Simulation summary

* orthorhombic LiBi$_{2}$ intermetallic (No. 63), (010) face, 15.3 Å thin film: GGA-PBEsol mean distance to the nearest neighbour 3.128 Å, distance between the film's outermost nuclei 13.06 Å, shortest distance between two atoms 3.094 Å
* rhombohedral CdCl$_{2}$ (cadmium dichloride) (No. 166), two-dimensional structure, layer count 5: HSE06@PBE calculated band gap 4.92 eV; vs lab value: bulk CdCl2 (R-3m): band gap 6.4 eV (single crystal, near-normal-incidence reflectance)
* HfZrTiN3 (P3m1), neutral C interstitial, 24-atom cell, from the pure elements: GGA-PBEsol formation energy 4.11 eV
* orthorhombic molybdenum cobalt boride MoCo$_{2}$B$_{4}$(001) (No. 71), 12.4 Å thin film: GGA-PBEsol (remark: doubtful: it includes the strain energy of another functional's geometry) surface energy 2.66 J/m2
* GeSe, sheet: vdW-DF-cx ionization energy 4.69 eV
* rhombohedral chromium iron oxide CrFeO$_{3}$ (No. 148), Cd$_{Fe}$, 1 in every 8 substituted: optB88-vdW (remark: doubtful: it includes the strain energy of another functional's geometry) substitution energy 0.98 eV
* cubic Fe (elemental iron) (No. 225), (111) face, 21.6 Å thin film: GGA-PBE (remark: doubtful: it includes the strain energy of another functional's geometry) surface energy 2.78 J/m2; vs lab value: Fe (Im-3m): mean surface energy 2.1 J/m² (generally measured just below the melting point)
* zinc-blende ZnS (F-43m): PET-OMat-S+D3(BJ) (machine-learned potential) volume 19.5 Å³/atom; vs lab value: volume 20.51 Å³/atom (diffraction)
* hexagonal Mg$_{2}$PCl(11-20) (No. 187), 13.4 Å thin film: GGA-PBE electron affinity 3.39 eV
* Ga2AlAs3 (Imm2), (010) surface, 18.1 Å film: r2SCAN+D3(BJ) ionization energy 5.38 eV
* rhombohedral Zr$_{3}$CN(0001) (No. 148), 5.3 Å thin film: GGA-PBE (remark: doubtful: it includes the strain energy of another functional's geometry) surface energy 2.89 J/m2
* Ni2ZnGa, (110) film, about 8 Å thick, with Pb for the outermost Ga: r²SCAN density of states within about 0.2 eV of the Fermi level 0.562 states/eV per atom
* HfZrN2 (I41/amd), (001) surface, 6.8 Å film: r²SCAN work function 2.12 eV
* tetragonal potassium magnesium arsenide KMgAs (No. 129), Al$_{Mg}$, 1 in every 8 substituted: GGA-PBE lattice constant a 4.588 Å, lattice constant c 7.874 Å, mean distance from the doped site to its 4 nearest neighbours 2.660 Å, change in volume per atom 0.573 %
* trigonal TaMoS$_{3}$Se (No. 156), neutral V$_{Mo}$, supercell size: 24 atoms: GGA-PBEsol density of states within about 0.4 eV of the Fermi level 0.626 states/eV per atom
* monoclinic ordered Sn$_{0.5}$Ge$_{0.5}$Se$_{0.5}$Te$_{0.5}$ (No. 6): PET-OMAD-S (machine-learned potential) (remark: doubtful: it includes the strain energy of another functional's geometry) formation energy -0.22 eV/atom
* monoclinic cobalt nickel silicide CoNi$_{3}$Si$_{4}$ (No. 6), Fe$_{Co}$, at a (100) biaxial strain of +2% (ordered structure's axes), site fraction 1/4: GGA-PBEsol density of states within about 0.4 eV of the Fermi level 0.321 states/eV per atom
* TaV$_{4}$ intermetallic, (110)-oriented film, approximately 8 Å thick, {321} in cubic notation: GGA-PBE work function 4.20 eV
* rhombohedral calcium lead fluoride CaPbF$_{4}$ (No. 166), neutral V$_{Ca}$, -1% biaxial strain in the (0001) plane (cubic {111}), 24-atom supercell, referenced to the pure elements: GGA-PBEsol formation energy 9.99 eV
* rhombohedral ordered Mg$_{0.5}$Zn$_{0.5}$O (No. 166), -3% in-plane biaxial strain, (0001)-oriented (pseudocubic {111}): r²SCAN calculated widest gap near the Fermi level 3.528 eV, calculated gap between filled and empty levels 3.528 eV; vs lab value: Mg0.5Zn0.5O (alloy): band gap 4.5 eV (film)
* monoclinic Ti$_{5}$Te$_{2}$Se$_{2}$(110) (No. 12), 6.7 Å thin film: GGA-PBEsol density of states within about 0.2 eV of the Fermi level 1.111 states/eV per atom
* zinc-blende cadmium(II) selenide(110) (No. 216), 12.9 Å thin film: GGA-PBE electron affinity 4.34 eV; vs lab value: CdSe (wurtzite, P63mc): electron affinity 4.95 eV (300 K)
* orthorhombic Li$_{3}$Ag$_{3}$Sn$_{2}$ intermetallic (No. 47): GGA-PBE density of states within about 0.4 eV of the Fermi level 0.310 states/eV per atom
* orthorhombic CoFe intermetallic (No. 74), (001) face, 12.1 Å thin film: MACE-MPA-0 (machine-learned potential) surface energy 2.29 J/m2